Compound & Space group & Method & Bulk modulus [GPa] & measured \\
\hline
BaPdSe$_2$ (barium palladium selenide) & Cmcm & r2SCAN+rVV10 & 42 & - \\
C$_3$H$_9$Br$_3$P$_2$ & P2$_1$/c & r2SCAN+rVV10 & 12 & - \\
CoNi4 & R-3m & DFT-r2SCAN & 221 & - \\
YAsTe & Pnma & r2SCAN+rVV10 & 64 & - \\
YZn$_3$ intermetallic & Pnma & DFT-r2SCAN & 81 & - \\
MgRh$_2$Si (magnesium rhodium silicide) & P4/mmm & DFT-r2SCAN & 155 & - \\
C$_5$H$_8$FNO$_2$ & P2$_1$2$_1$2$_1$ & r2SCAN+rVV10 & 24 & - \\
TiRh$_5$In$_4$ intermetallic & P4/mmm & DFT-r2SCAN & 176 & - \\
La$_6$FeSn$_2$S$_{14}$ (lanthanum iron tin sulfide) & P3 & DFT-r2SCAN & 59 & - \\
Ag3Bi7S12 & C2/m & DFT-r2SCAN & 43 & - \\
LiNbO3-type PbZnO$_3$ & R3c & DFT-r2SCAN & 149 & - \\
Pd$_2$Se$_3$S & C2/m & r2SCAN+rVV10 & 60 & - \\
Nd2Zr2O7 & Fd-3m & DFT-r2SCAN & 176 & bulk modulus 145 GPa (powder, high-pressure X-ray diffraction) \\
LaZrNbN$_3$ (lanthanum zirconium niobium nitride) & P2$_1$/m & DFT-r2SCAN & 217 & - \\
Sc$_3$MgN (scandium magnesium nitride) & P2$_1$/m & DFT-r2SCAN & 72 & - \\
Sr$_2$CuGe$_2$ (strontium copper germanide) & C2/m & DFT-r2SCAN & 48 & - \\